Calculated properties

Task: estimate the DFT-PBEsol result for the hafnium tungsten carbide Hf3W3C5 [Cm] (+1% biaxial strain in the (001) plane).
Answer: volume 12 Å³ per atom

Q: What does PET-OMat-S (machine-learned potential) give for L12 PdAu3 [Pm-3m]?
A: The bulk modulus is 143 GPa.

Task: estimate the DFT-PBE result for InSbTe3 [Cc].
Answer: mean distance from the In site to its 6 nearest neighbours 3.282 Å

Task: estimate the DFT-PBEsol result for BaSr2Sn3O9 [P4/mmm].
Answer: volume 14 Å³ per atom

Q: What does DFT-PBEsol give for the potassium lanthanum titanium oxide KLaTi2O6 [Pmm2]?
A: The lattice constant a is 3.884 Å, the lattice constant b is 7.801 Å, the lattice constant c is 3.887 Å, the density is 5.212 g/cm³ and the mean distance to the nearest neighbour is 2.082 Å.

Q: What does DFT-r2SCAN give for the barium aluminum tantalum oxide Ba2AlTaO6 [P4/mmm] (+2% biaxial strain in the (001) plane) (remark: doubtful)?
A: The hole mass (harmonic mean over directions) is 1.425 m_e.

Task: estimate the EAM (force field) result for the Ni-Ag compound NiAg2 [Immm].
Answer: bulk modulus 119 GPa

Task: estimate the DFT-PBEsol result for the strontium palladium oxide SrPdO2 [P4/mmm].
Answer: density 6.775 g/cm³, mean distance to the nearest neighbour 2.172 Å, lattice constant a 4.033 Å, lattice constant c 3.406 Å and mean distance from the Sr site to its 8 nearest neighbours 2.639 Å

Q: What does PBE+D3(BJ) give for alpha-OSn (-0.8% biaxial strain in the (100) plane)?
A: The volume is 17 Å³ per atom.
Experimentally, unstrained OSn (P4/nmm) has a volume of 17.46 Å³/atom (diffraction).

Q: What does DFT-PBE give for AgGaOTe [R3m] (at 2 GPa)?
A: The computed band gap is 0.0 eV.

Task: estimate the Tersoff (force field) result for ordered Si0.5Ge0.5 [P3m1] (+3.6% biaxial strain in the (0001) plane) (remark: without LO-TO splitting).
Answer: highest zone-center phonon frequency 456 cm⁻¹
In the lab, Si0.5Ge0.5 (diamond-type random alloy, Fd-3m) shows a highest zone-centre phonon of 490 cm⁻¹ (film, 300 K, Raman scattering).

Task: estimate the DFT-PBE result for the Cr-Sn compound CrSn2 [Fddd] (remark: not the ground state).
Answer: formation energy 0.2 eV per atom